First-principles data

DFT-r2SCAN predicts that an indium substitutional on aluminum in D019 trititanium aluminide (site fraction 1/6) has a lattice constant a of 5.778 Å, a lattice constant c of 4.661 Å, a mean distance from the doped site to its 12 nearest neighbours of 2.910 Å and a change in volume per atom of 1.499 %.
DFT (LDA) gives AuSn4 (Ccce) a lattice constant a of 6.486 Å, a lattice constant b of 11.64 Å, a lattice constant c of 6.381 Å, a density of 9.259 g/cm³, a mean distance to the nearest neighbour of 2.831 Å and a shortest distance between two atoms of 2.831 Å. When it is measured, a = 6.547, b = 11.757, c = 6.496 Å (X-ray diffraction, on the paper's own axes). When AuSn4 (η, PtSn4 type, Aea2) is measured, the density is 9.2 g/cm³.
DFT-PBEsol gives Ga substituting for Ge in GeSi3 (R3m) (1 in 7) a lattice constant a of 3.871 Å, a lattice constant c of 19.10 Å, a mean distance from the doped site to its 4 nearest neighbours of 2.382 Å and a change in volume per atom of 0.070 %.
DFT-PBEsol gives ScGaAl2N4 (Pm) a lattice constant a of 5.142 Å, a lattice constant b of 3.220 Å and a lattice constant c of 5.600 Å.
DFT-PBEsol gives Mg substituting for Na (site 2 of 2) in Na2Cd3S4 (P-43m) (1 in 8) a lattice constant a of 6.047 Å, a mean distance from the doped site to its 4 nearest neighbours of 2.488 Å and a change in volume per atom of -0.272 %.
DFT-PBE predicts that a substitutional aluminum atom (site 2 of 2) in 4H-germanium (P6_3/mmc) (site fraction 1/32) has a lattice constant a of 4.069 Å, a lattice constant c of 13.39 Å, a mean distance from the doped site to its 4 nearest neighbours of 2.485 Å and a change in volume per atom of 0.099 %.
r2SCAN+D3(BJ) gives Al7SnSe6S2 (P3m1) (small pair separation) a lattice constant a of 7.514 Å, a lattice constant c of 16.47 Å and a shortest distance between the two Sn atoms of 3.052 Å.
DFT-PBEsol predicts that a hafnium substitutional on zirconium in ZrNb3C4 (R-3m) (site fraction 1/4) has a lattice constant a of 3.178 Å, a lattice constant c of 31.19 Å, a mean distance from the doped site to its 6 nearest neighbours of 2.285 Å and a change in volume per atom of -0.235 %.
DFT-PBEsol gives Cu substituting for Hg (next to 3 Se and 1 Te) in Hg2SeTe (R3m) (1 in 14) a lattice constant a of 4.413 Å, a lattice constant c of 21.89 Å, a mean distance from the doped site to its 4 nearest neighbours of 2.455 Å and a change in volume per atom of -3.180 %.
PBE+D3(BJ) gives a chlorine substitutional on sulfur in 1T-hafnium disulfide (with 12.5% chlorine) a lattice constant a of 3.579 Å, a lattice constant c of 5.836 Å, a mean distance from the doped site to its 3 nearest neighbours of 2.646 Å and a change in volume per atom of -0.315 %.
rVV10 predicts that a vanadium substitutional on tantalum in TaWO4 (P-6m2) (site fraction 1/4) has a lattice constant a of 2.904 Å, a lattice constant c of 9.810 Å, a mean distance from the doped site to its 6 nearest neighbours of 2.026 Å and a change in volume per atom of -1.798 %.
DFT-PBEsol predicts that Ta3VZr4C4N4 (P3m1) has a lattice constant a of 6.080 Å and a lattice constant c of 5.724 Å.
DFT-r2SCAN gives a lanthanum substitutional on zirconium in HfZr2TiO8 (Cmmm) (with 25% lanthanum) a lattice constant a of 6.799 Å, a lattice constant b of 6.886 Å, a lattice constant c of 6.512 Å, a mean distance from the doped site to its 6 nearest neighbours of 2.332 Å and a change in volume per atom of 4.631 %.
DFT-PBE predicts that HfZrW4 (F-43m) has a lattice constant a of 7.638 Å, a density of 14.98 g/cm³, a mean distance to the nearest neighbour of 2.855 Å and a mean distance from W to its 6 nearest neighbours of 2.700 Å.
DFT-PBEsol predicts that MnP-type PdGe (Pnma) has a lattice constant a of 5.764 Å, a lattice constant b of 3.529 Å, a lattice constant c of 6.221 Å, a density of 9.398 g/cm³, a mean distance to the nearest neighbour of 2.487 Å and a shortest distance between two atoms of 2.487 Å. In the lab, it shows a = 5.782, b = 3.481, c = 6.259 Å (diffraction, on the paper's own axes).
DFT-PBEsol gives CuCrHfSe4 (P2/m) a lattice constant a of 6.230 Å, a lattice constant b of 3.674 Å and a lattice constant c of 11.91 Å.